{"formula": "Hf4Cr", "sg": "I4/m", "case": "on the lattice of Hf4W", "xc": "vdW-DF3-opt1", "density of states within about 0.2 eV of the Fermi level [states/eV per atom]": 1.268}
{"formula": "TaVWRu", "sg": "P4mm", "case": "-3% uniaxial deformation along [110]", "xc": "r²SCAN", "density of states within about 0.2 eV of the Fermi level [states/eV per atom]": 0.423, "mean Fermi velocity [10⁵ m/s]": 3.627, "energy relative to the unstrained cell [meV/atom]": 11.75, "uniaxial stress, positive in tension [GPa]": -8.249}
{"formula": "Sc2ZrN2", "sg": "R-3m", "xc": "GGA-PBEsol", "density of states within about 0.2 eV of the Fermi level [states/eV per atom]": 0.445, "shear modulus (Hill average) [GPa]": 48.12, "Young's modulus (Hill average) [GPa]": 129.5, "elastic constant C11 [GPa]": 321.9, "elastic constant C12 [GPa]": 77.45, "elastic constant C13 [GPa]": 53.26}
{"formula": "TaWNb", "sg": "Amm2", "xc": "r2SCAN+SOC", "density of states within about 0.2 eV of the Fermi level [states/eV per atom]": 0.950}
{"formula": "CaMg2Pt2", "sg": "I4/mmm", "case": "with the lattice vectors of CaMg2Au2", "xc": "LDA", "density of states within about 0.2 eV of the Fermi level [states/eV per atom]": 0.362}
{"formula": "Ru2CuAl3", "sg": "Cmmm", "case": "on the lattice of Ru2AuAl3", "xc": "GGA-PBEsol", "density of states within about 0.2 eV of the Fermi level [states/eV per atom]": 0.340}
{"formula": "PdIn2", "sg": "Fm-3m", "xc": "LDA (VWN)", "density of states within about 0.2 eV of the Fermi level [states/eV per atom]": 0.385, "mean Fermi velocity [10⁵ m/s]": 11.33}
{"formula": "CoNi2Cu", "sg": "P4/mmm", "xc": "r²SCAN", "density of states within about 0.2 eV of the Fermi level [states/eV per atom]": 0.711, "mean Fermi velocity [10⁵ m/s]": 3.994, "spin polarisation near the Fermi level [%]": -61.12, "largest spin moment on one atom [μB]": 2.006}
{"formula": "Al5N2As3", "sg": "Imm2", "case": "with the lattice vectors of Ga5N2As3", "xc": "HSE", "density of states within about 0.2 eV of the Fermi level [states/eV per atom]": 0.021}
{"formula": "C11b Zr2Pd", "case": "strained +1.5% in shear between [110] and [001]", "xc": "r²SCAN", "density of states within about 0.2 eV of the Fermi level [states/eV per atom]": 0.644, "mean Fermi velocity [10⁵ m/s]": 4.476, "energy relative to the unstrained cell [meV/atom]": 0.839, "shear stress [GPa]": 0.907}
{"formula": "TaB4", "sg": "P63/mmc", "xc": "LDA", "density of states within about 0.2 eV of the Fermi level [states/eV per atom]": 0.261}
{"formula": "TaMoSi2As2", "sg": "P4mm", "xc": "HISS", "density of states within about 0.2 eV of the Fermi level [states/eV per atom]": 0.200}
{"formula": "MnZn2CoSe4", "sg": "P-42m", "case": "+0.75% uniaxial deformation along [001]", "xc": "AM05", "density of states within about 0.2 eV of the Fermi level [states/eV per atom]": 0.753, "spin polarisation near the Fermi level [%]": -11.13, "largest spin moment on one atom [μB]": 3.980}
{"formula": "Lu4SnC2Sb", "sg": "P-6m2", "xc": "LDA", "density of states within about 0.2 eV of the Fermi level [states/eV per atom]": 0.324}
{"formula": "HfTaW", "sg": "Imma", "xc": "HISS+SOC", "density of states within about 0.2 eV of the Fermi level [states/eV per atom]": 0.972}
{"formula": "WRu3Al2", "sg": "P4/mmm", "xc": "optB88-vdW", "density of states within about 0.2 eV of the Fermi level [states/eV per atom]": 0.585, "shear modulus (Hill average) [GPa]": 101.1, "Young's modulus (Hill average) [GPa]": 264.8, "elastic constant C11 [GPa]": 329.6, "elastic constant C12 [GPa]": 161.9, "elastic constant C13 [GPa]": 189.2}
{"formula": "TaNbCo3Cu", "sg": "R3m", "case": "-1.5% isotropic strain within the (0001) plane", "xc": "HSE", "density of states within about 0.2 eV of the Fermi level [states/eV per atom]": 0.475, "energy relative to the unstrained cell [meV/atom]": 7.779, "mean in-plane stress, positive in tension [GPa]": -6.785}
{"formula": "PbCrF6", "sg": "R-3", "xc": "LDA+U+SOC", "density of states within about 0.2 eV of the Fermi level [states/eV per atom]": 0.497, "largest spin moment on one atom [μB]": 2.189, "largest orbital moment on one atom, in size [μB]": 0.021}
{"formula": "Sr2Cu", "sg": "I4/mcm", "xc": "OFR2", "density of states within about 0.2 eV of the Fermi level [states/eV per atom]": 0.849}
{"formula": "MgCu2ZnGa2", "sg": "P-3m1", "xc": "HSE", "density of states within about 0.2 eV of the Fermi level [states/eV per atom]": 0.241, "elastic constant C11 [GPa]": 156.0, "elastic constant C12 [GPa]": 68.18, "elastic constant C13 [GPa]": 49.72, "elastic constant C33 [GPa]": 64.64, "elastic constant C44 [GPa]": -5.26}
{"formula": "ScGa2", "sg": "Cmcm", "xc": "LDA", "density of states within about 0.2 eV of the Fermi level [states/eV per atom]": 0.503}
{"formula": "MoVRuC", "sg": "P-3m1", "xc": "optB88-vdW", "density of states within about 0.2 eV of the Fermi level [states/eV per atom]": 0.737}
{"formula": "InZrPd2", "sg": "P4/mmm", "xc": "LDA+SOC", "density of states within about 0.2 eV of the Fermi level [states/eV per atom]": 0.620, "mean Fermi velocity [10⁵ m/s]": 3.692}
{"formula": "PdPtAgGa", "sg": "I4/mmm", "case": "-2% biaxial strain in the (001) plane", "xc": "vdW-DF-cx", "density of states within about 0.2 eV of the Fermi level [states/eV per atom]": 0.245}
{"formula": "CaZr2Co2", "sg": "I4/mmm", "xc": "HSE", "density of states within about 0.2 eV of the Fermi level [states/eV per atom]": 0.588}
{"formula": "BaPdSi3", "sg": "I4mm", "xc": "HISS+SOC", "density of states within about 0.2 eV of the Fermi level [states/eV per atom]": 0.305}
{"formula": "Ir2CdAl", "sg": "P4/mmm", "xc": "GGA-PBEsol", "density of states within about 0.2 eV of the Fermi level [states/eV per atom]": 0.348, "mean Fermi velocity [10⁵ m/s]": 6.914, "shear modulus (Hill average) [GPa]": 85.01, "Young's modulus (Hill average) [GPa]": 224.6, "elastic constant C11 [GPa]": 317.8, "elastic constant C12 [GPa]": 139.9}
{"formula": "Ag8Al", "sg": "I4/mmm", "case": "-1.5% biaxial strain in the (110) plane", "xc": "mBEEF", "density of states within about 0.2 eV of the Fermi level [states/eV per atom]": 0.265}
{"formula": "Zr2PdSb3", "sg": "P-4m2", "xc": "SCAN", "density of states within about 0.2 eV of the Fermi level [states/eV per atom]": 0.507}
{"formula": "IrPt3", "sg": "Pm-3m", "xc": "GGA-PBEsol", "density of states within about 0.2 eV of the Fermi level [states/eV per atom]": 1.489, "Drude plasma energy (mean over directions) [eV]": 8.320, "resistivity times mean free path, ρλ (mean over directions) [10⁻¹⁶ Ω m²]": 3.961}
{"formula": "Sr2Cr3As2O2", "sg": "I-4m2", "case": "under an applied pressure of 12 GPa", "xc": "r2SCAN+rVV10", "density of states within about 0.2 eV of the Fermi level [states/eV per atom]": 0.223, "spin polarisation near the Fermi level [%]": 2.55, "largest spin moment on one atom [μB]": 3.128, "expt.": "Sr2Cr3As2O2 (I4/mmm) at ambient pressure: ordered moment = 3.34 μB (for Cr, neutron powder diffraction)"}
{"formula": "Zr2InAl", "sg": "P4/mmm", "xc": "SG4", "density of states within about 0.2 eV of the Fermi level [states/eV per atom]": 0.724, "mean Fermi velocity [10⁵ m/s]": 4.000}